[HSE06@PBE] Sb2SeTe2 [R3m]: theoretical E_gap = 0.23 eV; vs experimental value: Sb2SeTe2 (alloy, R-3m): band gap 0.24 eV (300 K, infrared transmission)
[HSE06] orthorhombic magnesium silicon nitride (010), 9.7 Å thick: theoretical E_gap = 4.14 eV; vs experimental value: bulk MgSiN2 (Pna21): band gap 5.6 eV (X-ray emission and absorption)
[HSE06] Ge3SSeTe [Cm, No. 8]: theoretical E_gap = 0.95 eV
[PBE+D3(BJ)] NbWS4 [Cm, No. 8], sheet, 2-layer slab: theoretical E_gap = 0.00 eV
[r²SCAN] lithium gallium ditelluride, (11-20) film, around 11 Å in thickness, indices relative to the ordered structure's axes, outermost Te exchanged for Se: theoretical E_gap = 1.10 eV
[PBE+D3] BiAsO4 [I41/a]: theoretical E_gap = 2.74 eV
[PBE0@PBE] Ge4S2TeSe [Cm, No. 8]: theoretical E_gap = 1.89 eV
[HSE06@PBE] Ag4WO4 [I4/mmm], (001) surface, 7.3 Å film: theoretical E_gap = 0.71 eV
[PBE+D3(BJ)] WMoS3Se [Cm], sheet, 2 layers: theoretical E_gap = 1.09 eV
[GGA-PBEsol] InAl4P5 (11-20) [R3m, No. 160], 7.8 Å thick: theoretical E_gap = 1.29 eV
[HSE06@PBE] MgZnS2 [R3m, No. 160]: theoretical E_gap = 3.57 eV
[PBE0@PBE] In5GaTe3Se3 [Cm, No. 8], sheet, 2-layer slab: theoretical E_gap = 2.21 eV
[HSE06@PBE] 3R-MoS2 [R3m], sheet, 2 layers: theoretical E_gap = 1.76 eV
[LAK] Y2TaNbO8 [P1, No. 1]: theoretical E_gap = 3.33 eV
[PBE+D3(BJ)] CuAl4, (001) film, slab thickness ca. 12 Å, Miller indices {311} in the underlying cubic lattice, In substitution at the outermost Al positions: theoretical E_gap = 0.00 eV
[LDA] zinc-blende SiGe (110), film thickness: 4.0 Å, termination: H: theoretical E_gap = 2.21 eV; vs experimental value: Si0.5Ge0.5 (alloy, amorphous): optical gap 1.45 eV (film, hydrogenated a-Si,Ge:H, about 50 at.% Ge, glow discharge, Tauc plot)
[LAK] cubic calcium titanium trioxide [Pm-3m, No. 221]: theoretical E_gap = 2.50 eV; vs experimental value: CaTiO3 (perovskite, Pnma): band gap 3.5 eV (approximate)
[GGA-PBEsol] HfZr3O8 [C2/m, No. 12]: theoretical E_gap = 3.65 eV
[HSE06@PBE] rhombohedral germanium(II) telluride (11-20), 12.7 Å thick: theoretical E_gap = 1.03 eV; vs experimental value: bulk GeTe (R3m): optical gap 0.8 eV (crystalline, approximate absorption edge, probably Burstein-shifted above the true gap)
[r²SCAN] Zr2TaTiSi8 [C222]: theoretical E_gap = 0.00 eV
[GGA-PBE] PdNiGe (001) [P4/nmm, No. 129], 6.3 Å thick: theoretical E_gap = 0.00 eV
[MS2] Ga2Al2GeO8 (001) [C2/m, No. 12], 7.6 Å thick: theoretical E_gap = 1.64 eV
[HSE06@PBE] KYS2 [R-3m, No. 166]: theoretical E_gap = 3.35 eV; vs experimental value: KYS2 (R-3m): optical gap 4.01 eV (at room temperature, from photoluminescence excitation spectra, on an Eu-doped single crystal)
[revPBE] Ca3ZnF8 [Pm-3m, No. 221]: theoretical E_gap = 5.21 eV